K2PdCl4 (P4/mmm): theory against experiment

### Lattice constant c
| source | value | notes |
|---|---|---|
| DFT (PBEsol) | 4.093 Å | calculated |
| r2SCAN meta-GGA | 4.08 Å | calculated |
| experiment | 4.112 Å | X-ray diffraction |
| experiment | 4.108 Å | tetragonal |

### Highest zone-center phonon (calculated without LO-TO splitting)
| source | value | notes |
|---|---|---|
| rev-vdW-DF2 | 320.7 cm⁻¹ | calculated |
| DFT-LDA | 346.2 cm⁻¹ | calculated |
| r²SCAN+rVV10 | 326 cm⁻¹ | calculated |
| PET-OMAD-S+D3(BJ) (machine-learned potential) | 336.2 cm⁻¹ | calculated |
| DFT (PBEsol) | 335.8 cm⁻¹ | calculated |
| r2SCAN meta-GGA | 323 cm⁻¹ | calculated |
| experiment | 332 cm⁻¹ | powder, far-infrared spectrum |
| experiment | 336 cm⁻¹ | vibrational spectroscopy |

### Band gap
| source | value | notes |
|---|---|---|
| HSEsol | 3.08 eV | calculated |
| GW (G0W0 from PBE) | 3.85 eV | calculated |
| WC | 1.39 eV | calculated |
| PBE0@PBE | 3.77 eV | calculated |
| GW (G0W0 from HSE06) | 4.70 eV | calculated |
| MS-B86bl | 1.90 eV | calculated |
| HSE06 hybrid DFT | 3.12 eV | calculated |
| DFT (PBEsol) | 1.50 eV | calculated |
| rSCAN | 1.73 eV | calculated |
| rev-vdW-DF2 | 1.12 eV | calculated |
| DFT (PBE) | 1.48 eV | calculated |
| r2SCAN meta-GGA | 1.72 eV | calculated |
| SCAN | 1.76 eV | calculated |
| DFT-LDA | 1.36 eV | calculated |
| experiment | 1.83 eV | optical gap, single crystal, 8 K, optical absorption |

### Volume
| source | value | notes |
|---|---|---|
| PET-OMAD-S+D3(BJ) (machine-learned potential) | 26.36 Å³/atom | calculated |
| MS-B86bl | 33.12 Å³/atom | calculated |
| PET-OMat-S (machine-learned potential) | 31 Å³/atom | calculated |
| r²SCAN+rVV10 | 28.06 Å³/atom | calculated |
| HSE06+D3 | 27.66 Å³/atom | calculated |
| DFT (PBEsol) | 28.53 Å³/atom | calculated |
| DFT (PBE) | 30.96 Å³/atom | calculated |
| rev-vdW-DF2 | 28.66 Å³/atom | calculated |
| PET-MAD-S 1.6 (machine-learned potential) | 29.1 Å³/atom | calculated |
| DFT-LDA | 25.65 Å³/atom | calculated |
| HSE06 hybrid DFT | 30.35 Å³/atom | calculated |
| PET-OMAD-S (machine-learned potential) | 28.53 Å³/atom | calculated |
| r2SCAN meta-GGA | 29.18 Å³/atom | calculated |
| LAK | 28.67 Å³/atom | calculated |
| experiment | 28.77 Å³/atom | diffraction |

### Formation energy
| source | value | notes |
|---|---|---|
| revPBE | -1.503 eV/atom | calculated |
| DFT (PBE) | -1.428 eV/atom | calculated |
| PET-MAD-S 1.6 (machine-learned potential) | -1.637 eV/atom | calculated |
| PET-OMat-S (machine-learned potential) | -1.553 eV/atom | calculated |
| HSEsol | -1.561 eV/atom | calculated |
| HSE06+D3 | -1.621 eV/atom | calculated |
| PET-OMat-S+D3(BJ) (machine-learned potential) | -1.619 eV/atom | calculated |
| r2SCAN meta-GGA | -1.623 eV/atom | calculated |
| DFT-LDA | -1.563 eV/atom | calculated |
| rev-vdW-DF2 | -1.547 eV/atom | calculated |
| HSE06 hybrid DFT | -1.547 eV/atom | calculated |
| r²SCAN+rVV10 | -1.659 eV/atom | calculated |
| DFT (PBEsol) | -1.419 eV/atom | calculated |
| MS-B86bl | -1.374 eV/atom | calculated |
| experiment | -1095 kJ/mol, or -1.621 eV/atom | formation enthalpy, 298.15 K |

### Density
| source | value | notes |
|---|---|---|
| DFT (PBEsol) | 2.714 g/cm³ | calculated |
| DFT (PBE) | 2.5 g/cm³ | calculated |
| HSE06+D3 | 2.8 g/cm³ | calculated |
| r2SCAN meta-GGA | 2.66 g/cm³ | calculated |
| r²SCAN+rVV10 | 2.76 g/cm³ | calculated |
| HSEsol | 2.7 g/cm³ | calculated |
| HSE06 hybrid DFT | 2.55 g/cm³ | calculated |
| experiment | 2.67 g/cm³ | 298 K |
| experiment | 2.7 g/cm³ | - |